Computed values

Crystal; Symmetry; Theory; Result; experimental value
wurtzite AlSb; P63mc; DFT (PBE); mean atomic volume 30.1 Å³/atom; AlSb (F-43m): volume = 28.86 Å³/atom (diffraction)
CuGaTeI; P3m1; r2SCAN+rVV10; heat of formation -0.29 eV/atom; -